DFT results

[PET-MAD-S 1.6 (machine-learned potential)] anatase TiO2, -1.2% uniaxial strain along [001]: energy relative to the unstrained cell = 0.631 meV/atom, uniaxial stress, positive in tension = -1.446 GPa
[WC] reidite (ZrSiO4) in I41/a, +2% biaxial strain in the (100) plane: calculated smallest direct gap = 4.201 eV
[GGA-PBE] trigonal MgSiN2 in #156, on the lattice of MgGeN2 (remark: without LO-TO splitting): top optical phonon = 960 cm⁻¹ [experiment: unstrained MgSiN2 (wurtzite-derived orthorhombic, Pna21): highest zone-centre phonon 1026 cm⁻¹ (powder, Raman)]
[GGA-PBEsol] ZrTiO4 in C2/m: energy of formation = -3.3 eV per atom [experiment: ZrTiO4 (orthorhombic alpha-PbO2 type, disordered, Pbcn): formation enthalpy -2015 kJ/mol (powder, 298 K, oxide-melt solution calorimetry with tabulated oxide enthalpies)]
[GGA-PBE] monoclinic Ga2In4P5As in #6, +2% biaxial strain in the (100) plane, other dimensions held: energy relative to the unstrained cell = 8.040 meV/atom, mean in-plane stress, positive in tension = 2.531 GPa
[GGA-PBE] TiHfO4 in Cmmm, on the lattice of GeHfO4: mean distance to the nearest neighbour = 1.972 Å, mean distance from the Ti site to its 6 nearest neighbours = 1.972 Å
[GGA-PBE] monoclinic PbSi2CGe2 in #8 (remark: doubtful): density of states within about 0.2 eV of the Fermi level = 0.342 states/eV per atom
[PBE+D3(BJ)] rhombohedral YLiPCl in #160, +0.75% biaxial strain in the (0001) plane: volume = 21 Å³ per atom
[SevenNet-l3i5 (machine-learned potential)] rhombohedral HgK4P2 in #166 (remark: without LO-TO splitting): top optical phonon = 322 cm⁻¹ [experiment: highest zone-centre phonon 341 cm⁻¹ (powder, far-infrared absorption)]
[WC] tetragonal InP in #140: density of states within about 0.2 eV of the Fermi level = 0.543 states/eV per atom
[GGA-PBEsol] tetragonal ZrLi5NAs2 in #123: energy of formation = -0.8 eV per atom
[GGA-PBEsol] trigonal SnSi4C5 in #156, -2.4% biaxial strain in the (0001) plane: energy relative to the unstrained cell = 21.77 meV/atom, mean in-plane stress, positive in tension = -13.15 GPa
[GGA-PBEsol] orthorhombic SnCdPtCa in #38, +1.5% biaxial strain in the (010) plane: longest distance from Sn to its first shell of neighbours = 3.516 Å, strain normal to the (010) plane = -1.363 %
[DFT-LDA] CdSiTe2 in P-6m2 (remark: without LO-TO splitting): top optical phonon = 279 cm⁻¹
[PET-MAD-S 1.6 (machine-learned potential)] monoclinic GaIn3P4 in #8, +0.5% biaxial strain in the (100) plane: energy relative to the unstrained cell = 0.598 meV/atom, mean in-plane stress, positive in tension = 0.756 GPa
[rSCAN] monoclinic Sn3Ni4Si in #6, +3% biaxial strain in the (010) plane: density of states within about 0.2 eV of the Fermi level = 0.326 states/eV per atom